Simulation summary

Q: What does r²SCAN give for Ag2Cu3InSn2 (space group Pm)?
A: The theoretical band gap is 0.00 eV.

Task: estimate the PBE+D3(BJ) result for trigonal Zn2Cd3MgO6 (space group P3m1, trigonal) (P3m1 ordering, 12% unlike pairs) (remark: doubtful: so small a gap may close between the k-points).
Answer: theoretical band gap 0.03 eV

Task: estimate the r²SCAN result for monoclinic ordered GaP0.375As0.625 (space group P2, monoclinic).
Answer: theoretical band gap 1.44 eV

Task: estimate the GGA-PBE result for hexagonal HgCsBr3 (space group P63mc, hexagonal).
Answer: theoretical band gap 1.68 eV
Experiment gives HgCsBr3 (trigonal noncentrosymmetric, P32) a band gap of 3.0 eV (powder, UV-vis diffuse reflectance).

Q: What does HSE06@PBE give for trigonal ZnAgLuP2 (space group P3m1, trigonal) (uniaxially strained by +2% along [0001])?
A: The theoretical band gap is 1.08 eV.

Task: estimate the PBE0 result for rhombohedral AuAsSSe (space group R3m, rhombohedral) (external pressure of 3 GPa).
Answer: theoretical band gap 1.52 eV

Q: What does GW (G₀W₀@PBE) give for cubic Sn3As4 (space group P-43m, cubic)?
A: The theoretical band gap is 0.71 eV.

Q: What does GGA-PBEsol give for cubic Ge3N4 (space group I-43d, cubic)?
A: The theoretical band gap is 1.85 eV.

Task: estimate the DFT-LDA result for monoclinic NbTaAl2O8 (space group Cm, monoclinic) (-3% equibiaxial strain in (001)).
Answer: theoretical band gap 3.46 eV

Task: estimate the HSE06@PBE result for 8H-SiC (space group P63mc).
Answer: theoretical band gap 2.68 eV
In the lab, it shows a band gap of 2.86 eV (8H, indirect, exciton gap).

Task: estimate the HSE06@PBE result for tetragonal ordered W0.75Mo0.25O3 (space group I4mm, tetragonal) (external pressure of 6 GPa).
Answer: theoretical band gap 2.02 eV

Task: estimate the HSE result for trigonal GaAuS2 (space group P3m1, trigonal).
Answer: theoretical band gap 0.00 eV

Task: estimate the DFT-LDA result for L12 Rh3Th.
Answer: theoretical band gap 0.00 eV
As measured, it has a band gap of 0 eV (AuCu3 type, metallic, no gap).

Q: What does mBJ give for monoclinic Sc2YN3 (space group C2/c, monoclinic)?
A: The theoretical band gap is 1.02 eV.

Q: What does GGA-PBE give for brookite (TiO2) (uniaxially strained by -2% along [001])?
A: The theoretical band gap is 2.31 eV.
As measured, unstrained TiO2 (brookite, Pbca) has a band gap of 3.3 eV.

Task: estimate the r2SCAN+rVV10 result for cubic Nb4C3N (space group Pm-3m, cubic).
Answer: theoretical band gap 0.00 eV